{"compound": "Y2Co2In", "space_group": "Immm", "method": "PET-OMat-S (machine-learned potential)", "volume [Å³/atom]": 20.0}
{"compound": "ZnV2O6 (zinc metavanadate)", "space_group": "Amm2", "system": "-1% biaxial strain in the (001) plane", "method": "r²SCAN", "theoretical band gap [eV]": 1.88, "expt.": "unstrained ZnV2O6 (C2/m): band gap = 2.09 eV (powder, diffuse reflectance)"}
{"compound": "Nb3CrRu4", "space_group": "Im-3m", "method": "WC", "net moment [μB/atom]": 0.47}
{"compound": "Hg8SeTe7", "space_group": "P-42m", "method": "GGA-PBEsol", "energy of formation [eV/atom]": -0.15}
{"compound": "NaLaSeS", "space_group": "C2/m", "method": "GGA-PBEsol", "volume [Å³/atom]": 26.2}
{"compound": "TiW3S6Te2", "space_group": "P3m1", "method": "HSE06+D3(BJ)", "volume [Å³/atom]": 18.5}
{"compound": "Pd4S (tetrapalladium sulfide)", "space_group": "P-421c", "system": "+2.4% uniaxial strain along [100]", "method": "r²SCAN", "volume [Å³/atom]": 15.0}
{"compound": "Na3Li3TePo2", "space_group": "Imm2", "system": "+1.5% uniaxial strain along [001]", "method": "r²SCAN", "volume [Å³/atom]": 29.7}
{"compound": "Te2SeSO8", "space_group": "Cm", "method": "GGA-PBEsol", "energy of formation [eV/atom]": -1.01}
{"compound": "Cs3ClI2", "space_group": "P-3m1", "method": "PBEsol+D3", "volume [Å³/atom]": 50.2}
{"compound": "AgTeF6", "space_group": "Fm-3m", "method": "optB88-vdW", "theoretical band gap [eV]": 0.00}
{"compound": "CdSc2SeTe3", "space_group": "P1", "method": "r²SCAN+D3(BJ)-ATM+SOC", "hole mass (harmonic mean over directions) [m_e]": 2.144}
{"compound": "ZrAuIn", "space_group": "P63mc", "method": "SevenNet-l3i5 (machine-learned potential)", "lowest optical phonon at the zone centre (negative if imaginary) [cm⁻¹]": 55.61}
{"compound": "Hf3TiP4", "space_group": "P3m1", "system": "at 5 GPa", "method": "r²SCAN", "change in volume [%]": -3.127}
{"compound": "CaMn2P2", "space_group": "P-3m1", "system": "-0.75% uniaxial strain along [0001]", "method": "SevenNet-l3i5 (machine-learned potential)", "lowest optical phonon at the zone centre (negative if imaginary) [cm⁻¹]": 133.7}
{"compound": "Ga4Al4TeSe7", "space_group": "P3m1", "method": "DD-RSH-CAM+SOC", "theoretical band gap [eV]": 1.31}
{"compound": "Na2ZnGeCl6", "space_group": "R3", "method": "vdW-DF3-opt1", "theoretical smallest direct gap [eV]": 3.545}
{"compound": "V3Pd6ZnCd2", "space_group": "Cmmm", "method": "GGA-PBEsol", "theoretical band gap [eV]": 0.00}
{"compound": "TiCuAl2", "space_group": "P4/mmm", "system": "on the lattice of ScCuAl2", "method": "PET-OMat-S (machine-learned potential)", "remark": "without LO-TO splitting", "top optical phonon [cm-1]": 304}
{"compound": "Sc2SbBi", "space_group": "P63/mmc", "system": "+1% biaxial strain in the (0001) plane", "method": "HSE", "remark": "without LO-TO splitting", "top optical phonon [cm-1]": 258}
{"compound": "BaLaZn2Sn2", "space_group": "P-3m1", "method": "PET-OMat-S (machine-learned potential)", "bulk modulus [GPa]": 42}
{"compound": "InAlSn2", "space_group": "P4/mmm", "method": "PET-OMAD-S (machine-learned potential)", "remark": "doubtful: it relaxed to a cell whose proportions differ from the given one's by over 8%; without LO-TO splitting", "top optical phonon [cm-1]": 199}
{"compound": "MgTlBi", "space_group": "F-43m", "method": "WC", "Poisson's ratio (Hill average)": 0.314, "longitudinal speed of sound in a polycrystal [km/s]": 2.660, "transverse speed of sound in a polycrystal [km/s]": 1.384, "elastic Debye temperature [K]": 148.3}
{"compound": "HfMoS3Te", "space_group": "P3m1", "system": "+0.8% biaxial strain in the (0001) plane", "method": "r²SCAN+rVV10", "lattice constant a [Å]": 3.473, "lattice constant c [Å]": 12.63, "density [g/cm³]": 6.271, "mean distance to the nearest neighbour [Å]": 2.544, "shortest distance from S to its first shell of neighbours [Å]": 2.451, "longest distance from S to its first shell of neighbours [Å]": 2.554}